First-principles data

compound, space group, case, experiment, method, calculated bandgap energy [eV]
intermetallic Sc2CuAl3, #166, -, -, r2SCAN, 0.0
Ag4Br3I, I-42m, -, "AgBr0.75I0.25 (alloy, Fm-3m): band gap = 2.45 eV (4.2 K, analysis of the indirect optical absorption edge)", r2SCAN, 1.6
zirconium molybdenum nitride (Zr5MoN6), #187, -, -, HSE06, 0.0
Ti2Ta2CN3, #156, on the lattice of Ta2W2CN3, -, LDA, 0.0
ordered Hg0.25Cd0.75Se0.5Te0.5, #38, -, -, RS-DDH, 0.8
BaSbAs, #11, -, -, HISS, 0.0
LiBiF4, I41/amd, -, -, HSE12s, 6.3
A15 V3Si, -, -1% uniaxial strain along [110], "unstrained V3Si (Pm-3n): band gap = 0 eV (a metal, no gap)", r²SCAN+D3(BJ)-ATM, 0.0
Cd3Mg3Se2Te4, #156, -0.5% biaxial strain in the (0001) plane, -, GW (G₀W₀@r²SCAN), 2.0
ordered CsBr0.75I0.25, #65, -, -, PBEsol, 4.0
ordered Zn1.5Hg0.5WO4, #1, "+2.4% uniaxial strain along [001], other dimensions held", -, HSE06, 2.1
intermetallic BaScIn2, #123, -, -, HSE06, 0.0
lithium hafnium chloride (Li2HfCl6), #162, on the lattice of Li2HfBr6, -, r²SCAN+D3(BJ), 4.6
scandium aluminum nitride (Sc2AlN3), #164, "+2.4% biaxial strain in the (0001) plane, other dimensions held", -, MGGAC, 1.0
Ag5Ba2SbSe5S, #8, -, -, DD-RSH-CAM+SOC, 1.6
SnNb2SSe5, #156, -, -, HSE06+D3(BJ), 0.0